DFT results

BaWF6 (space group Fm-3m) | DFT (PBEsol) | min. optical phonon freq. at Γ (imag. as negative): 32.05 cm⁻¹
FeB-type hafnium monosilicide | r2SCAN-L (remark: doubtful: it includes the strain energy of another functional's geometry) | energy relative to the Cmcm phase: -4.57 meV/atom
hcp cobalt metal, +3% shear strain between [1-100] and [0001] | DFT-LDA | calculated E_g: 0.0 eV; vs experiment: unstrained Co (P63/mmc): band gap 0 eV (a metal, no gap)
Cd₃Zn₄O₇ (space group R3m) | SevenNet-l3i5 (machine-learned potential) (remark: without LO-TO splitting) | maximum zone-center phonon frequency (no LO-TO splitting): 541 cm⁻¹
Si₃N (space group P6₃22) | DFT (PBEsol) (remark: without LO-TO splitting) | maximum zone-center phonon frequency (no LO-TO splitting): 379 cm⁻¹
Co₃Ni₅ (space group P2/m) | r2SCAN meta-GGA | Co–neighbour distance averaged over the 12 closest atoms: 2.464 angstrom
AlGaSnI₆ (space group R3) | HSE06+D3(BJ) | calculated E_g: 2.8 eV
V2S3 (space group R-3c), at 6 GPa | PBEsol+DMFT | largest lasting magnetic moment of any d shell in the paramagnetic regime: 0.571 μ_B | maximum equal-time d-shell moment: 1.942 μ_B | m*/m_band: 1.716
NiGaO3 (space group P63/mmc) | DFT (PBEsol) | average volume per atom: 10 Å³ per atom
Ti2Mo2S5Se3 (space group P3m1), +1.12% shear strain between [11-20] and [1-100] | rVV10 (remark: without LO-TO splitting) | maximum zone-center phonon frequency (no LO-TO splitting): 413 cm⁻¹
Mg3ZnSe4 (space group R-3m) | DFT (PBEsol) | average volume per atom: 20 Å³ per atom
Cs₂SbOCl₅ (space group I4mm) | DFT (PBEsol) (remark: doubtful) | hole effective mass m_h* harmonically averaged over directions: 6.870 mₑ
Cd₃HgZn₂Te₆ (space group P3m1) | HISS+SOC (remark: without LO-TO splitting) | maximum zone-center phonon frequency (no LO-TO splitting): 193 cm⁻¹
ordered Cd₀.₂Zn₀.₈S (space group R3m) | DFT-LDA | calculated smallest valence-to-conduction band gap at the same k-point: 1.445 eV; vs experiment: Cd0.2Zn0.8S (alloy, F-43m): band gap 3.25 eV (film, 190 nm, optical absorption)
plumbous oxide (space group I4/m), +3.6% shear strain between [100] and [001] | HSE06 hybrid DFT (remark: doubtful: the k-points may have missed a band edge, or a crossing of bands) | calculated E_g: 2.1 eV; vs experiment: unstrained PbO (phase not stated): band gap 2.8 eV
D0a NbNi₃, -1% uniaxial strain along [010] | PET-OMAD-S (machine-learned potential) | average volume per atom: 12 Å³ per atom; vs experiment: unstrained NbNi3 (Pmmn): volume 12.32 Å³/atom (diffraction)